YB4 (P4/mbm): calculated and measured properties

Melting point: lab: 2800 °C, or 3073 K | calculated: PET-MAD, by thermodynamic integration, by a universal potential 2741 K
Band gap: lab: 0 eV (tetragonal, a metal, no gap) | calculated: r²SCAN+rVV10 0.00 eV; TM 0.00 eV; LDA 0.00 eV; revTPSS 0.00 eV; GGA-PBEsol 0.00 eV; LAK 0.00 eV; r²SCAN 0.00 eV; GGA-PBE 0.00 eV; HSE12s 0.00 eV; optB88-vdW 0.00 eV; HSE 0.00 eV; PBE+D2 0.00 eV
Lattice constant a: lab: 7.11 Å (diffraction) | calculated: B3LYP 7.112 Å; GGA-PBE 7.102 Å; r²SCAN+rVV10 7.095 Å; PBE0 7.077 Å; r²SCAN 7.103 Å; optB86b-vdW 7.093 Å; SCAN 7.084 Å; RPBE 7.148 Å; GGA-PBEsol 7.063 Å; LAK 7.123 Å; rev-vdW-DF2 7.087 Å; LDA 7.013 Å; HSE06+D3 7.015 Å; BEEF-vdW 7.102 Å